GGA-PBEsol predicts that SrNiRuGe2 (I-4m2) (+3% biaxial strain in the (001) plane, other dimensions held) (remark: without LO-TO splitting) has a highest optical phonon frequency at Γ of 262 cm-1.
BLYP predicts that the sodium hafnium nitride NaHf2N3 (P-3m1, no. 164) (remark: without LO-TO splitting) has a highest optical phonon frequency at Γ of 617 cm-1.
DFT-LDA predicts that CuAu-ordered copper indium disulfide (+1% biaxial strain in the (001) plane) (remark: without LO-TO splitting) has a highest optical phonon frequency at Γ of 314 cm-1. Experiment gives unstrained CuInS2 (I-42d) a highest zone-centre phonon of 328 cm⁻¹ (infrared spectroscopy).
r2SCAN meta-GGA predicts that CsAgCl2 (P4/nmm) (remark: without LO-TO splitting) has a highest optical phonon frequency at Γ of 220 cm-1.
r2SCAN meta-GGA predicts that Re2CoAl3 intermetallic (P4/mmm, no. 123) (remark: without LO-TO splitting) has a highest optical phonon frequency at Γ of 392 cm-1.
GGA-PBEsol predicts that Zr2SSeTe2 (Imm2, no. 44) (remark: without LO-TO splitting) has a highest optical phonon frequency at Γ of 270 cm-1.
rev-vdW-DF2 predicts that TaO2 (tantalum(IV) oxide) (P-3m1, no. 164) (remark: without LO-TO splitting) has a highest optical phonon frequency at Γ of 578 cm-1.
HSE06 hybrid DFT predicts that the scandium copper sulfide ScCuS2 (P3m1, no. 156) (remark: without LO-TO splitting) has a highest optical phonon frequency at Γ of 368 cm-1.
r2SCAN+D3(BJ) predicts that the potassium thorium bromide K2ThBr6 (P-31m, no. 162) (-1% uniaxial strain along [11-20]) (remark: without LO-TO splitting) has a highest optical phonon frequency at Γ of 177 cm-1.
r2SCAN meta-GGA predicts that Sc2RuIn intermetallic (P4/mmm, no. 123) (at 4.5 GPa) (remark: without LO-TO splitting) has a highest optical phonon frequency at Γ of 312 cm-1.
GGA-PBEsol predicts that BaCaCu2P2 (P-3m1) (remark: without LO-TO splitting) has a highest optical phonon frequency at Γ of 280 cm-1.
r2SCAN meta-GGA gives AlGa3P3Sb (P3m1, no. 156) (remark: without LO-TO splitting) a highest optical phonon frequency at Γ of 434 cm-1.
GGA-PBEsol predicts that Sn3PO4F3 (R3) (remark: without LO-TO splitting) has a highest optical phonon frequency at Γ of 1025 cm-1. Experiment gives Sn3PO4F3 (R3) a highest zone-centre phonon of 1058 cm⁻¹ (powder, FTIR absorption in KBr).
r2SCAN+D3(BJ) gives CH5NO2 (Pc, no. 7) (at 4 GPa) (remark: without LO-TO splitting) a highest optical phonon frequency at Γ of 3319 cm-1.
SevenNet-0 (machine-learned potential) predicts that the potassium gold silicide KAuSi2 (P4/mmm, no. 123) (remark: without LO-TO splitting) has a highest optical phonon frequency at Γ of 718 cm-1.
r2SCAN meta-GGA gives β-strontium carbodiimide (remark: without LO-TO splitting) a highest optical phonon frequency at Γ of 2071 cm-1.
r2SCAN meta-GGA gives the lithium aluminum iridium oxide Li2AlIrO4 (P2/m, no. 10) (+2% biaxial strain in the (100) plane) (remark: without LO-TO splitting) a highest optical phonon frequency at Γ of 606 cm-1.
PET-OMat-S (machine-learned potential) predicts that Ti3Sn intermetallic (Pm-3m, no. 221) (-1.6% biaxial strain in the (001) plane) (remark: without LO-TO splitting) has a highest optical phonon frequency at Γ of 251 cm-1.
GGA-PBEsol predicts that In3AlAs3P (R3m, no. 160) (remark: without LO-TO splitting) has a highest optical phonon frequency at Γ of 416 cm-1.
r2SCAN+D3(BJ)-ATM gives the yttrium bismuth vanadium oxide YBiV2O8 (I-4m2, no. 119) (remark: without LO-TO splitting) a highest optical phonon frequency at Γ of 898 cm-1.
GGA-PBEsol predicts that the potassium rubidium silver oxide KRbAg2O4 (Amm2, no. 38) (at 2.5 GPa) (remark: without LO-TO splitting) has a highest optical phonon frequency at Γ of 601 cm-1.
GGA-PBEsol predicts that SrZrAs2O8 (C2/m) (at 4 GPa) (remark: without LO-TO splitting) has a highest optical phonon frequency at Γ of 926 cm-1.
GGA-PBEsol gives CdAg2ZrS4 (I-4) (on the lattice of CdAg2TiS4) (remark: without LO-TO splitting) a highest optical phonon frequency at Γ of 374 cm-1.
r2SCAN meta-GGA predicts that CaWSe4 (I41/a) (remark: without LO-TO splitting) has a highest optical phonon frequency at Γ of 314 cm-1.
MACE-MPA-0 (machine-learned potential) gives CuAl intermetallic (P6/mmm, no. 191) (remark: without LO-TO splitting) a highest optical phonon frequency at Γ of 326 cm-1.
GGA-PBEsol gives the magnesium cadmium zinc sulfide MgCd2Zn3S6 (P3m1, no. 156) (remark: without LO-TO splitting) a highest optical phonon frequency at Γ of 386 cm-1.
HSE06+D3(BJ) gives GeS2 (germanium(IV) sulfide) (P6_3mc, no. 186) (remark: without LO-TO splitting) a highest optical phonon frequency at Γ of 436 cm-1.
DFT-LDA predicts that 1T-vanadium(IV) selenide (+1.6% biaxial strain in the (0001) plane, other dimensions held) (remark: without LO-TO splitting) has a highest optical phonon frequency at Γ of 350 cm-1.
PET-MAD-S 1.6 (machine-learned potential) gives BeSe (beryllium selenide) (P4_2/mnm, no. 136) (remark: without LO-TO splitting) a highest optical phonon frequency at Γ of 567 cm-1. In experiments on BeSe (F-43m), the highest zone-centre phonon is 501 cm⁻¹ (film, Raman scattering).
HSE06 hybrid DFT gives Cd3Zn3S2Te4 (P3m1, no. 156) (+2.25% shear strain between [1-100] and [0001]) (remark: without LO-TO splitting) a highest optical phonon frequency at Γ of 313 cm-1.
GGA-PBEsol predicts that the palladium copper antimonide PdCuSb2 (P-3m1, no. 164) (remark: without LO-TO splitting) has a highest optical phonon frequency at Γ of 222 cm-1.
GGA-PBEsol gives TiS2 (titanium(IV) sulfide) (P4_2/mnm, no. 136) (at 4 GPa) (remark: without LO-TO splitting) a highest optical phonon frequency at Γ of 427 cm-1.